1. niobium nitride (space group P6_3mc): GGA-PBEsol volume 13 A^3/atom [lab value: NbN (Fm-3m): volume = 10.50 Å³/atom (diffraction)]
2. Mg4Se3S (space group Pm-3m), shear strain of +2.4% between the [001] and [110] directions: GGA-PBEsol ΔE vs. the undeformed cell 1.581 meV atom⁻¹, shear component of the stress tensor 1.048 GPa
3. lead(II) oxide (space group Pmn2_1): PBE0@PBE (remark: doubtful: the step to a band edge, which was taken from another method's bands, may not hold here) calculated band gap 3.3 eV [lab value: PbO (tetragonal, P4/nmm): band gap = 1.9 eV (indirect)]
4. Au2Si (space group P6_3/mmc): GGA-PBEsol density of states N(E) averaged over approximately EF ± 0.2 eV 0.272 states/eV per atom
5. HfS2, sheet: HSE IP 6.9 eV
6. AgAu2N (space group P4/mmm), -0.5% biaxial strain in the (001) plane: GGA-PBE (remark: doubtful: it includes the strain energy of another functional's geometry) ΔE vs. the undeformed cell 6.201 meV atom⁻¹
7. Hg4SSeTe2 (space group Pm), at 1.5 GPa: GGA-PBEsol volume 30 A^3/atom
8. Ni3Cu3Sn2 (space group Pm): PBEsol+SOC density of states N(E) averaged over approximately EF ± 0.2 eV 0.494 states/eV per atom
9. KLaZr2O6 (space group Amm2): mBJ calculated Eg (direct) 3.740 eV
10. LaLuF6 (space group P2/m): GGA-PBEsol mass per unit volume 5.693 g/cm³, lattice parameter a 4.465 Å, conventional unit-cell parameter β 90.29 °, average La-site bond length (8 nearest neighbors) 2.384 Å
11. TlAlSSe (space group R3m), ε_biax = +1.5% in the (0001) plane: GGA-PBE calculated band gap 0.0 eV
12. anti-CdI2-type ditungsten carbide: GGA-PBEsol polycrystalline longitudinal elastic wave velocity vl 5.710 km/s, transverse sound velocity vt of the polycrystalline aggregate 3.116 km/s, Debye temperature from elastic constants 447.8 K [lab value: W2C (phase not stated): Debye temperature = 330 K]